Q: What does r2SCAN give for a substitutional P impurity at the Se site in RbFeSe2 in C2/c (1 in 16) (remark: doubtful)?
A: The theoretical max. energy gap near EF is 0.593 eV.

Q: What does PBEsol give for a neutral missing F atom in Na2ThF6 in P-31m (27-atom cell) (remark: doubtful: the cell isn't fully relaxed)?
A: The theoretical max. energy gap near EF is 5.418 eV and the theoretical energy of the lowest unoccupied state relative to the highest occupied state is 0.397 eV.

Q: What does HSE06 give for a neutral Ar interstitial in FrRb2Ag3Sb2 in R-3m (32-atom cell)?
A: The theoretical max. energy gap near EF is 1.520 eV and the theoretical energy of the lowest unoccupied state relative to the highest occupied state is 1.520 eV.

Task: estimate the HSE06 result for a substitutional Cl impurity at the Br site (site 1 of 3) in potassium hexabromotellurate(IV) in P21/c (8.33% Cl).
Answer: theoretical max. energy gap near EF 3.132 eV and theoretical energy of the lowest unoccupied state relative to the highest occupied state 3.132 eV
When undoped K2TeBr6 (P21/c) is measured, the optical gap is 2.17 eV (optical).

Q: What does HSE06 give for neutral antisite Te on the Zn sublattice (next to 3 Se and 1 Te) in Zn2SeTe in R3m (28-atom cell)?
A: The theoretical max. energy gap near EF is 1.416 eV and the theoretical energy of the lowest unoccupied state relative to the highest occupied state is 1.416 eV.
In experiments on undoped ZnSe0.5Te0.5 (alloy, F-43m), the band gap is 2.3 eV.

Q: What does DD-r²SCANH give for a neutral native Ag interstitial in RbAgI2 in I-4m2 (36-atom cell)?
A: The theoretical max. energy gap near EF is 2.737 eV and the largest atomic spin magnetic moment is 0.186 μB.

Task: estimate the PBEsol+SOC result for a substitutional Na impurity at the Hf site in tetragonal perovskite strontium hafnium oxide (25% Na).
Answer: theoretical max. energy gap near EF 3.283 eV and theoretical energy of the lowest unoccupied state relative to the highest occupied state 0.000 eV
In the lab, undoped SrHfO3 (cubic perovskite, Pm-3m) shows a band gap of 6.1 eV.

Task: estimate the MS2 result for a two-dimensional crystal of strontium dithionate.
Answer: theoretical max. energy gap near EF 6.363 eV and theoretical energy of the lowest unoccupied state relative to the highest occupied state 6.363 eV